Calculated properties

* Au2Hf (I4/mmm): DFT (LDA) volume 18 Å³/atom
* rock-salt SnTe (Fm-3m): rev-vdW-DF2 volume 32 Å³/atom; vs lab value: volume = 31.55 Å³/atom (diffraction)
* α-Zr (P63/mmc): PBEsol, at 300 K with vibrations, on the crystal relaxed again in that volume 23 Å³/atom; vs lab value: volume = 23.28 Å³/atom (diffraction)
* Pb2VO8Se2Cl (P21): B3LYP volume 17 Å³/atom; vs lab value: volume = 15.75 Å³/atom (293 K, diffraction)
* cubic BaSnO3 (Pm-3m): optB86b-vdW volume 14 Å³/atom; vs lab value: volume = 13.87 Å³/atom (diffraction)
* AuEr (Pm-3m): revPBE volume 23 Å³/atom; vs lab value: volume = 22.08 Å³/atom (diffraction)
* AlLa (Cmcm): rVV10 volume 27 Å³/atom
* Cs2Ag2TiS4 (P42/mcm): BLYP volume 32 Å³/atom; vs lab value: volume = 27.35 Å³/atom (153 K, diffraction)
* body-centered cubic Ag3PO4: DFT-HSE06 volume 14 Å³/atom; vs lab value: volume = 13.68 Å³/atom (diffraction)
* PbCrO4 (P21/c): PBE0 volume 15 Å³/atom; vs lab value: volume = 14.62 Å³/atom (diffraction)
* AuCl3 (P21/c): DFT-PBEsol volume 28 Å³/atom; vs lab value: volume = 26.81 Å³/atom (diffraction)
* cattierite (CoS2): BEEF-vdW volume 14 Å³/atom; vs lab value: volume = 14.16 Å³/atom (295 K, diffraction)
* cubic Laves phase Pt2Tm: LAK volume 19 Å³/atom; vs lab value: volume = 17.97 Å³/atom (diffraction)
* CeIn3 (Pm-3m): MACE-MPA-0 (a learned potential that was trained on PBE), at its own relaxed structure and not DFT's volume 26 Å³/atom; vs lab value: volume = 25.80 Å³/atom (diffraction)
* akimotoite (MgSiO3): revTPSS volume 9 Å³/atom; vs lab value: volume = 8.75 Å³/atom (diffraction)
* Ba2ZnV2O8 (P21/c): PBE+U volume 16 Å³/atom; vs lab value: volume = 15.12 Å³/atom (diffraction)